MgZn3O4 (P3m1, No. 156), (0001) biaxial strain, ε = -1.2%
functional: PBE0+D3(BJ)
theoretical E_gap: 3.5 eV
experiment: Mg0.25Zn0.75O (alloy, wurtzite, P63mc): band gap 3.8 eV (film, 300 K, optical absorption)

RuCo3Si4 (R3)
functional: PBEsol
V/N: 11 Å3/atom

Sr2FeTaO6 (P4/mmm), -1.6% uniaxial strain along [100]
functional: r2SCAN
theoretical E_gap: 0.0 eV
experiment: Sr2FeTaO6 (alloy, Pnma): band gap 2.08 eV (nanostructure, diffuse reflectance)

hcp Co (P6_3/mmc, No. 194), initial structure: hcp
functional: PBE
DOS within ~0.2 eV of EF: 0.893 states/eV per atom
spin polarisation of the electronic states near the Fermi level: -65.70 %
maximum local spin moment: 1.591 Bohr magnetons
experiment: ordered moment 1.71 μB (powder, for Co)

HfZrNb2O8 (Pmm2)
functional: PBEsol
ΔEf: -3.0 eV per atom

MgZn6O7 (Imm2, No. 44)
functional: MACE-MPA-0 (machine-learned potential)
polycrystalline shear modulus in the Voigt-Reuss-Hill approximation: 42.34 GPa
polycrystalline Young's modulus (Hill): 114.4 GPa
Poisson's ratio from the Hill-averaged bulk and shear moduli: 0.351
longitudinal sound speed in the polycrystalline material: 6.033 km s⁻¹
aggregate shear-wave velocity VS: 2.892 km s⁻¹
θD from the mean sound velocity: 418.5 K

MoReS3Te (P3m1, No. 156), (0001) biaxial strain, ε = -1.5%
functional: PBE
theoretical E_gap: 0.0 eV

GaAlNSb (Pmm2, No. 25)
functional: PBEsol
V/N: 18 Å3/atom

WSTe (P-6m2, No. 187), (0001) biaxial strain, ε = -1.2%
functional: PBE+D3(BJ)
wavenumber of the lowest-lying optical phonon at the Brillouin zone centre (negative if imaginary): 29.93 cm-1

Ru2HgSi (P4/mmm), +2.4% uniaxial strain along [110]
functional: PBEsol
unit cell dimension a: 2.948 Å
lattice parameter c: 6.728 Å
density ρ: 12.24 g/cm^3
average nearest-neighbour interatomic distance: 2.561 Å
shortest Si–X distance (X in the first shell): 2.457 Å
longest Si–neighbour distance in the first coordination sphere: 2.512 Å

MnAu4 (I4/m, No. 87)
functional: PBE
magnetic moment per atom: 0.8 Bohr magnetons per atom
experiment: saturation moment per atom 0.83 μB (Ni4Mo type, 0 K, ordered state)

Cd5HgS6 (P3m1, No. 156)
functional: PBE
theoretical E_gap: 0.7 eV

Al3PAsSb (P3m1, No. 156), +1% [11-20] uniaxial strain
functional: PET-OMAD-S+D3(BJ) (machine-learned potential)
wavenumber of the lowest-lying optical phonon at the Brillouin zone centre (negative if imaginary): 49.49 cm-1

Ga2AlAs3 (C222_1, No. 20)
functional: PBE
ΔEf: -0.4 eV per atom

TaW5Mo2 (Pm, No. 6)
functional: EAM (force field)
polycrystalline shear modulus in the Voigt-Reuss-Hill approximation: 135.3 GPa
polycrystalline Young's modulus (Hill): 350.2 GPa
Poisson's ratio from the Hill-averaged bulk and shear moduli: 0.294
longitudinal sound speed in the polycrystalline material: 5.272 km s⁻¹
aggregate shear-wave velocity VS: 2.848 km s⁻¹
θD from the mean sound velocity: 374.9 K

ZrSnP2Cl2, free-standing 2D crystal
functional: PBEsol
remark: doubtful
ionization potential: 5.5 eV

TiMoS2Se2 (P3m1, No. 156), constrained to the WMoS2Se2 lattice
functional: r2SCAN+rVV10
DOS within ~0.2 eV of EF: 0.160 states/eV per atom

LiFeS2O8 (C2/m), +0.75% biaxial strain in the (100) plane
functional: PBEsol
longest S–neighbour distance in the first coordination sphere: 1.507 Å
strain perpendicular to the (100) plane: -0.133 %

CdGeAs4C2 (P-6m2, No. 187)
functional: PBEsol
density ρ: 6.422 g/cm^3
average nearest-neighbour interatomic distance: 2.437 Å
unit cell dimension a: 3.032 Å
lattice parameter c: 16.52 Å
mean bond length between the C site and its 3 nearest neighbours: 1.958 Å

BaSrTi2O6 (R3m), -3% biaxial strain in the (0001) plane
functional: PBEsol
theoretical Eg^dir: 2.160 eV
experiment: BaSrTi2O6 (alloy, Pm-3m): smallest direct gap 3.96 eV (film, optical transmittance)

Ga2AlBN4 (P3m1, No. 156)
functional: PET-OMAD-S (machine-learned potential)
ΔEf: -0.8 eV per atom

CaRhCrO4 (P2_12_12_1, No. 19)
functional: PBE+U
V/N: 13 Å3/atom

Ga3AlO6 (R3, No. 146), (0001) biaxial strain, ε = +1%
functional: LDA
mh* (harmonic average over directions): 1.507 m_0
energy difference ΔE with respect to the unstrained lattice: 2.901 meV per atom
mean in-plane stress (negative in compression): 4.962 GPa

InS (C2/m)
functional: PBE+D3(BJ)
V/N: 23 Å3/atom
experiment: InS (Pnnm): volume 23.29 Å³/atom (diffraction)